[r2SCAN] huntite-type LaFe₃B₄O₁₂, biaxial ε_∥ = -0.75%, (0001) plane (remark: not the ground state): volume = 10.2 Å³ per atom [lab value: unstrained LaFe3B4O12 (R32): volume 10.09 Å³/atom (diffraction)]
[PBEsol] VSnTe₄, 2D sheet: mean distance to the nearest neighbour = 2.711 Å, height between the outermost atoms = 3.472 Å, lattice constant a = 3.575 Å, lattice constant b = 7.211 Å, mean distance from the Te site to its 3 nearest neighbours = 2.817 Å
[PBEsol] Ge₅SiN₈ (space group No. 82), biaxial ε_∥ = +1.2%, (001) plane: lattice constant a = 6.851 Å, lattice constant c = 6.622 Å, density = 5.378 g/cm³, mean distance to the nearest neighbour = 1.811 Å, shortest distance from N to its first shell of neighbours = 1.760 Å, longest distance from N to its first shell of neighbours = 1.871 Å
[r2SCAN] C14 ScFe₂, FM: density of states within about 0.4 eV of the Fermi level = 0.561 states/eV per atom, spin polarisation near the Fermi level = -15.50 %, largest spin moment on one atom = 2.290 μB
[HSE06@PBE] LaYGa₂O₆ (space group No. 123): calculated smallest direct gap = 5.316 eV
[PBE] LuCuNI (space group No. 156): volume = 20.8 Å³ per atom
[HSE06@PBE] ilmenite-type ZnSiO3 (space group R-3): calculated band gap = 5.50 eV
[PBEsol] NiY₂O₄ (space group No. 139): net moment = 0.08 μB per atom
[rev-vdW-DF2] W₂S₃Te (space group No. 156), +1% strain applied along the [11̄00] axis: calculated smallest direct gap = 0.961 eV
[PBE] Sc₂GeSnO₇ (space group No. 8) (remark: without LO-TO splitting): top optical phonon = 903 cm⁻¹
[PET-MAD-S 1.6 (machine-learned potential)] GeSi₂ (space group No. 8): shear modulus (Hill average) = 50.65 GPa, Young's modulus (Hill average) = 125.9 GPa
[PBEsol] BaCd₂S₃ (space group No. 65): energy of formation = -0.91 eV per atom
[PBE] ScGa3O6 (space group R3), +1.5% uniaxial strain along [11-20]: lattice constant c = 13.79 Å, density = 5.497 g/cm³, mean distance to the nearest neighbour = 1.964 Å, shortest distance from Ga to its first shell of neighbours = 1.942 Å, longest distance from Ga to its first shell of neighbours = 2.165 Å
[rev-vdW-DF2] paraelectric LiNbO₃ (space group No. 167), biaxial ε_∥ = +1.5%, (0001) plane: energy relative to the unstrained cell = 4.209 meV/atom, mean in-plane stress, positive in tension = 4.042 GPa
[rev-vdW-DF2] Ge₂BiSbS₅ (space group No. 160), +1.6% strain applied along the [0001] axis: energy relative to the unstrained cell = 0.532 meV/atom, uniaxial stress, positive in tension = 0.519 GPa
[rSCAN] WMoSSe3 (space group P3m1): calculated smallest direct gap = 1.066 eV